| Compound | Symmetry | Method | Remark | Result | lab value |
|---|---|---|---|---|---|
| Ti6Sn2N | P-3m1 | DFT (r2SCAN) | metallic, and in good metals electrons carry most of the heat | bulk over shear modulus 3.03; longitudinal sound speed 5.54 km/s; transverse sound speed 2.65 km/s; mean sound speed 2.98 km/s; Debye temperature 351 K; minimum lattice thermal conductivity 0.94 W/(m K) | - |
| Mg5In5Sn2 | C2/m, #12 | DFT (r2SCAN) | - | permittivity at 633 nm (ε1) -33; permittivity at 633 nm (ε2) 29 | - |
| Cu3TeS4 | Pmn21, #31 | DFT (r2SCAN) | - | nearest neighbours (Cu–S) 2.24 Å; nearest neighbours (Te–S) 2.53 Å | - |
| Rb2Te2Se3 | C2/m | r2SCAN+rVV10 | - | electrons per atom (filled shells, Se 4p) 4.7; band centre from the Fermi level (filled shells, Se 4p) -2.48 eV | - |
| AgNTe2 | Cmmm, #65 | hybrid DFT (HSE06) | - | calculated band gap with spin-orbit coupling 0.00 eV | - |
| C28H24N2O4S4 | P-1 | r2SCAN+rVV10 shifted to the HSE06 gap | - | refractive index at long wavelengths 2.13; electronic permittivity 4.56; birefringence at long wavelengths 1.073; birefringence at 589 nm 1.023; onset of direct absorption at 1 per μm 1.94 eV; calculated onset above band gap 0.21 eV | - |
| BaMn(AsO4)2 | C2/m, #12 | r2SCAN+U | - | net magnetic moment 0.00 μB per atom | - |
| C10H24CdCl2N4S2 | P-1, #2 | r2SCAN+rVV10 | - | volume 10.2 Å³ per atom | volume = 10.81 Å³/atom (293 K, diffraction) |
| KYHg2F8 | Pmmm, #47 | DFT (r2SCAN) | - | formation energy -2.77 eV per atom | - |
| Sc4SbS2 | Cmcm | DFT (r2SCAN) | - | states at the Fermi level per eV per atom of its element (Sc 3d) 0.57; states at the Fermi level per eV per atom of its element (Sb 5s) 0.002; states at the Fermi level per eV per atom of its element (Sb 5p) 0.037; states at the Fermi level per eV per atom of its element (S 3p) 0.027 | - |
| Tl2CrHf2S6 | C2/m, #12 | r2SCAN shifted to the HSE06 gap | - | refractive index at long wavelengths 2.84; electronic permittivity 8.04; refractive index at 589 nm 2.35; birefringence at long wavelengths 0.194; birefringence at 589 nm 0.542; onset of direct absorption at 1 per μm 1.33 eV | - |
| CuMnSb2Se5 | Cmc21, #36 | r2SCAN+rVV10 | - | magnetisation 0.22 T; spin polarisation at Fermi level 88 % | - |
| HfNi2B4 | Immm, #71 | DFT (r2SCAN) | - | interband ε2 (0.5 eV) 46; interband ε2 (0.75 eV) 31; interband ε2 (1 eV) 26; interband ε2 (1.25 eV) 23; interband ε2 (1.5 eV) 28; interband ε2 (2 eV) 20 | - |
| MnBPO | Pmc21 | DFT (r2SCAN) | - | states at the Fermi level 0.065 per eV per atom | - |
| Ta2Nb5Ni6 | R-3m, #166 | DFT (r2SCAN) | - | interband ε2 (0.5 eV) 136; interband ε2 (0.75 eV) 100; interband ε2 (1 eV) 59; interband ε2 (1.25 eV) 43; interband ε2 (1.5 eV) 35; interband ε2 (2 eV) 24 | - |
| Zr9W4Ni | P63/mmc, #194 | DFT (r2SCAN) | - | absorption of a small sphere in water (400 to 700 nm) 13 μm²/μm³; absorption of a small sphere in water (700 to 1350 nm) 3.9 μm²/μm³ | - |